Calculated properties

[PET-OMat-S (machine-learned potential)] B1-MoN [Fm-3m] (remark: without LO-TO splitting): highest optical phonon frequency at Γ = 209 1/cm
[MACE-MPA-0 (machine-learned potential)] HfRu3Nb2N6 [P3m1, no. 156] (remark: doubtful: it relaxed to a cell whose proportions differ from the given one's by over 8%; without LO-TO splitting): highest optical phonon frequency at Γ = 525 1/cm
[MACE-MPA-0+D3(BJ) (machine-learned potential)] In2Ga2NAs3 [Pm, no. 6] (remark: without LO-TO splitting): highest optical phonon frequency at Γ = 471 1/cm
[r2SCAN+D3(BJ)] wurtzite AlN [P63mc] (remark: without LO-TO splitting): highest optical phonon frequency at Γ = 747 1/cm; vs measured: AlN (F-43m): highest zone-centre phonon 646 cm⁻¹ (film, infrared spectroscopic ellipsometry)
[DFT (PBE)] cuprite (copper(I) oxide), +2.4% biaxial strain parallel to (110) (remark: without LO-TO splitting): highest optical phonon frequency at Γ = 608 1/cm; vs measured: unstrained Cu2O (cuprite, Pn-3m): highest zone-centre phonon 605 cm⁻¹ (single crystal, infrared reflectance with Kramers-Kronig transformation)
[SevenNet-0+D3(BJ) (machine-learned potential)] ScCu2GaO4 [C2/m, no. 12] (remark: without LO-TO splitting): highest optical phonon frequency at Γ = 696 1/cm
[PET-MAD-S 1.6 (machine-learned potential)] RbAgS [P4/nmm, no. 129] (remark: without LO-TO splitting): highest optical phonon frequency at Γ = 211 1/cm
[PET-OMat-S (machine-learned potential)] Hg2ZnSe2Te [Immm, no. 71] (remark: without LO-TO splitting): highest optical phonon frequency at Γ = 126 1/cm